HfGeSiO6 (space group P2) was studied in GGA-PBEsol, where its formation energy equals -2.59 eV per atom.
RuNiAl2 (space group P4/mmm) (+3.6% uniaxial strain along [001]) was studied in DFT-LDA, where its volume equals 12.4 Å³ per atom.
Within PET-MAD-S 1.6 (machine-learned potential), HfTiN2 (space group C2) is found to have a shear modulus (Hill average) of 137.7 GPa, a Young's modulus (Hill average) of 345.1 GPa, a Poisson's ratio (Hill average) of 0.253, a longitudinal speed of sound in a polycrystal of 6.487 km/s, a transverse speed of sound in a polycrystal of 3.729 km/s and an elastic Debye temperature of 560.1 K.
cubic Li3Bi (space group Fm-3m) was studied in CHGNet 0.3.0 (machine-learned potential), where its lowest optical phonon at the zone centre (negative if imaginary) equals 135.0 cm⁻¹.
Within GGA-PBEsol, Mg2Zn2STe3 (space group Cm) is found to have a lattice constant a of 14.31 Å, a lattice constant b of 4.254 Å, a lattice constant c of 7.417 Å, a density of 4.445 g/cm³, a mean distance to the nearest neighbour of 2.527 Å and a β of the conventional cell of 100.6 °.
TaWC (space group P3m1) was studied in r²SCAN (remark: without LO-TO splitting), where its highest zone-center phonon frequency equals 661 cm⁻¹.
Mn3CrSiO7 (space group P63) was studied in PBE+U, where its formation energy equals -2.35 eV per atom.
YHf2Zr (space group Pmm2) (+3.6% uniaxial strain along [001]) was studied in r²SCAN, where its lowest optical phonon at the zone centre (negative if imaginary) equals 69.74 cm⁻¹.
Experimentally, unstrained SnSe (Fm-3m) has a volume of 27.27 Å³/atom (diffraction). rock salt tin selenide (space group Fm-3m) (-0.75% uniaxial strain along [001]) was studied in GGA-PBE, where its volume equals 27.6 Å³ per atom.
InAlN2 (space group P3m1) was studied in GGA-PBEsol, where its volume equals 12.9 Å³ per atom.
Experimentally, unstrained InGaO3 (P63/mmc) has a volume of 11.42 Å³/atom (diffraction). Within GGA-PBEsol, InGaO3 (space group R3c) (+4.5% uniaxial strain along [0001]) is found to have a volume of 11.3 Å³ per atom.
Within GGA-PBEsol, MgB2Ge2 (space group Pnnm) is found to have a formation energy of 0.30 eV per atom.